Computed values

With PBE, we obtain for HfZr3Se8 (P-4m2) a crystal density of 6.200 g/cm3, a mean nearest-neighbour (NN) spacing of 2.695 Å, a cell length a of 4.642 Å, a lattice constant c of 13.47 Å and a mean Se-site bond distance (CN = 2) of 2.695 Å.
With PBEsol, we obtain for Fe6PtAu (P4/mmm) (-0.75% uniaxial deformation along [110]) a cell length a of 3.682 Å, a lattice constant c of 7.424 Å, a crystal density of 12.00 g/cm3, a mean nearest-neighbour (NN) spacing of 2.595 Å, a shortest Au–neighbor distance in the first coordination shell of 2.595 Å and a d_max from Au to its first coordination shell of 2.631 Å.
Calculations on CoPtPdNi (Pmmm) with r2SCAN yield a density of states within about 0.2 eV of the Fermi energy of 0.952 states/eV per atom, a mean carrier speed at the Fermi energy of 3.377 10⁵ m/s, a spin polarization around the Fermi energy of -72.08 % and a largest local magnetic moment (spin contribution) of 2.291 Bohr magnetons.
Calculations on TiO2-II (Pbcn) (-1% biaxial strain in the (100) plane) with GFN1-xTB (tight binding) yield a calculated bandgap of 2.02 eV. Experimentally, TiO2 (Pbcn) has an optical gap of 3.18 eV (nanostructure, roughly, taken as an indirect gap, at an unstated temperature, by EELS and diffuse reflectance, on a nanocrystalline powder).